DFT results

DFT-PBEsol predicts that tetragonal WO3 (space group #129) has an E − E(Pm-3m) of -19.24 meV atom⁻¹.

Measurements on Sc2O3 (Ia-3) find a highest zone-centre phonon of 669 cm⁻¹ (powder, Raman). PET-OMat-S (machine-learned potential) gives Sc2O3 (space group #167) (remark: without LO-TO splitting) a top zone-centre optical mode of 623 cm⁻¹.

DFT-HSE06 predicts that a sheet of IrRuCl6 (-1% uniaxial strain along a shortest lattice vector) has a largest single-site spin moment (m_max) of 0.882 Bohr magnetons.

MACE-MPA-0 (machine-learned potential) predicts that NiAuSn8 (space group #21) (+3% biaxial strain in the (001) plane) has a strain energy per atom of 11.29 meV atom⁻¹ and a mean in-plane stress (negative in compression) of 2.303 GPa.

DFT-r2SCAN gives Nb3AsP2 (space group #43) a formation energy from the elements of -0.99 eV atom⁻¹.

PET-OMat-S (machine-learned potential) gives NaAgCr2F8 (space group #71) a V/N of 14.5 Å³/atom.

rigid-ion Morse (force field) predicts that Sr3Ti2ZrO9 (space group #123) has an arithmetic mean of the Voigt and Reuss shear moduli of 101.4 GPa, a modulus of elasticity (Hill average) of 254.5 GPa, an elastic constant C11 of 313.6 GPa, an elastic constant C12 of 96.36 GPa, an elastic constant C13 of 105.4 GPa and an elastic constant C33 of 312.7 GPa.

PBE0@PBE gives Zn2InAl3O8 (space group #166) a computed Eg^dir of 5.450 eV.

MS2 predicts that Te2MoO9 (space group #65) (remark: doubtful) has an orientationally averaged effective hole mass (harmonic average) of 1.585 mₑ.

DFT-PBEsol gives Si2CSn (space group #25) (at 9 GPa) a density of states within about 0.2 eV of the Fermi energy of 0.237 states/eV per atom and an average vF of 8.887 10⁵ m/s.

PBE+D3(BJ) gives 1T-SnS2 (-2.4% biaxial strain in the (0001) plane) a V/N of 21.9 Å³/atom.

MACE-MPA-0 (machine-learned potential) predicts that HgInS2 (space group #194) has a lowest zone-centre optic mode frequency (negative when imaginary) of -57.16 cm⁻¹.